Q: What does r²SCAN give for ZrNbNi2 in Pm?
A: The density of states within about 0.2 eV of the Fermi energy is 0.988 states/eV per atom and the mean magnitude of the group velocity on the Fermi surface is 1.986 10⁵ m/s.

Task: estimate the PW91 result for YCd2 in P6/mmm (+4.5% biaxial strain in the (11-20) plane, other dimensions held).
Answer: density of states within about 0.2 eV of the Fermi energy 0.811 states/eV per atom and mean magnitude of the group velocity on the Fermi surface 4.879 10⁵ m/s

Q: What does LDA give for Au3 Pd1 in P-6m2?
A: The density of states within about 0.2 eV of the Fermi energy is 0.413 states/eV per atom, the mean magnitude of the group velocity on the Fermi surface is 8.152 10⁵ m/s, the Hill shear modulus is 37.01 GPa, the modulus of elasticity (Hill average) is 104.5 GPa, the stiffness matrix element C11 is 272.3 GPa and the stiffness matrix element C12 is 197.6 GPa.

Q: What does AM05 give for Cu4 Nb2 Ta1 Ti1 in P4mm?
A: The density of states within about 0.2 eV of the Fermi energy is 0.771 states/eV per atom.

Task: estimate the LDA result for AlB2-type scandium diboride.
Answer: density of states within about 0.2 eV of the Fermi energy 0.310 states/eV per atom and mean magnitude of the group velocity on the Fermi surface 5.975 10⁵ m/s

Q: What does r²SCAN give for Mn2 Pd1 Pt1 in P4/mmm (remark: not the ground state)?
A: The density of states within about 0.2 eV of the Fermi energy is 0.449 states/eV per atom, the mean magnitude of the group velocity on the Fermi surface is 6.909 10⁵ m/s, the degree of spin polarisation around E_F is -32.10 % and the largest atomic spin magnetic moment is 4.137 μ_B.
As measured, Mn2 Pd1 Pt1 (P4/mmm) has an ordered moment of 4.093 μB (L1_0 (CuAu-I type), Pt/Pd disordered, for Mn, 296 K, neutron powder diffraction).

Q: What does PBE give for W1 Zn6 Zr1 in P4/mmm?
A: The density of states within about 0.2 eV of the Fermi energy is 0.293 states/eV per atom.

Q: What does PBE+D3(BJ) give for Se4 V1 W1 in P-6m2?
A: The density of states within about 0.2 eV of the Fermi energy is 0.257 states/eV per atom, the degree of spin polarisation around E_F is -29.60 % and the largest atomic spin magnetic moment is 0.837 μ_B.